Calculated properties

r2SCAN predicts that Zn2(NH2)Cl3 (C2) has an average volume per atom of 18 Å3/atom.

r2SCAN predicts that L12 VNi3 has a theoretical density of 8.57 g/cc, a decomposition energy ΔEd (compound minus competing phases) of 66 meV per atom, a cohesive energy per atom of 4.82 eV/atom and a total density of states (TDOS) at EF of 1.06 per eV per atom.

DD-r2SCANH with spin-orbit coupling gives SrAuF (P4/nmm) a difference between the lowest direct and fundamental band gaps (E_dir − Eg) in DD-r2SCANH of 0.03 eV.

r2SCAN predicts that BaCd2V2O8 (P-3) has a formation energy per atom of -2.4 eV/atom.

r2SCAN+U gives CrTeO3 (Pnma) a maximum spin polarization of the current over all directions of 0.0 %, a max. AM spin splitting of 0.00 eV, an average altermagnetic (AM) splitting of opposite-spin bands of 0.000 eV and an altermagnetic (AM) stabilisation energy ΔE = min(E_non-AM) − min(EAM) of -0.6 meV per magnetic atom.

PBE+U predicts that Ac2MgVO6 (Pmna) has a formation energy per atom of -3.2 eV/atom.

r2SCAN+rVV10 gives RuOCl2 (Immm) an average volume per atom of 18 Å3/atom.

r2SCAN predicts that Cs3CoS3 (Cmcm) (anion: S) has a hydrolysis reaction energy ΔE for H2S generation of -0.42 eV per H₂O.

r2SCAN predicts that MgAl3SiAs5 (C222_1) has an average volume per atom of 23 Å3/atom.

HSE06 predicts that Au2SiS4 (P2/m) has a calculated smallest valence-to-conduction band separation at the same k-point of 1.72 eV.

HSE06 predicts that Ra2MgUO6 (P63mc) has a calculated smallest valence-to-conduction band separation at the same k-point of 4.06 eV.

r2SCAN predicts that NaMn4P3 (I4mm) has an average volume per atom of 20 Å3/atom.

r2SCAN predicts that LiSc2Rh (Fm-3m) has a magnetic moment of 0.0 μB per atom.

r2SCAN predicts that Th2TcN3 (Immm) has a theoretical density of 11.20 g/cc, a decomposition energy ΔEd (compound minus competing phases) of 8 meV per atom, a cohesive energy per atom of 6.89 eV/atom and a total density of states (TDOS) at EF of 0.22 per eV per atom.

G₀W₀@r2SCAN (with r2SCAN's spin-orbit coupling added) predicts that BaCaMgAs2 (Cmc21) has a calculated direct bandgap Eg,dir (G0W0 with SOC) of 1.88 eV and a calculated energy difference between the lowest direct and fundamental quasiparticle gaps (G₀W₀ including spin–orbit coupling) of 0.26 eV.

r2SCAN gives KGd2Cl4F3 (Cmmm) a formation energy per atom of -3.2 eV/atom.

r2SCAN+D4 gives LuBiTe2S (Pnma) a theoretical density of 7.63 g/cc and a decomposition energy ΔEd (compound minus competing phases) of 87 meV per atom.

r2SCAN gives Fe3Cr5S12 (P-1) a formation energy per atom of -0.8 eV/atom.

r2SCAN+U+rVV10 predicts that Tl3CrCl5 (Cmcm) has a magnetic moment of 0.0 μB per atom.

r2SCAN+U gives Na2MgMn4Cl13 (C2/m) a magnetic moment of 0.9 μB per atom.

r2SCAN+rVV10 predicts that K2Ti6O12Se (C2/m) has a shear modulus G of 33 GPa and a modulus of elasticity of 82 GPa.

r2SCAN+U predicts that Fe2AlTiO6 (P1) has a formation energy per atom of -2.5 eV/atom.

r2SCAN+U gives K2CrBr4F (P4/mmm) a magnetic moment of 0.0 μB per atom.

r2SCAN predicts that Fe3O4 (ferroferric oxide) (Pmma) has an average volume per atom of 11 Å3/atom. When Fe3O4 (Fd-3m) is measured, the volume is 10.50 Å³/atom (diffraction).

r2SCAN predicts that NbMoF8 (Cmmm) has a calculated smallest valence-to-conduction band separation at the same k-point of 0.16 eV.

r2SCAN gives La5NiGa2 (Fmmm) a formation energy per atom of -0.4 eV/atom.

r2SCAN+rVV10 gives K4Li3As7Te7O42 (P312) a magnetic moment of 0.0 μB per atom.

r2SCAN+rVV10 gives Ca2MgS3 (P-3m1) a theoretical density of 2.65 g/cc and a cohesive energy per atom of 4.78 eV/atom.

r2SCAN gives Ba2TmO3F (I4mm) a formation energy per atom of -3.5 eV/atom.

PBE predicts that K3Cu2AuTe3 (P6_3/mmc) has an average volume per atom of 31 Å3/atom.

r2SCAN predicts that LuHfTaO6 (Cc) has a magnetic moment of 0.0 μB per atom.

PBE gives YPt2Al3 (P6/mmm) a magnetic moment of 0.0 μB per atom.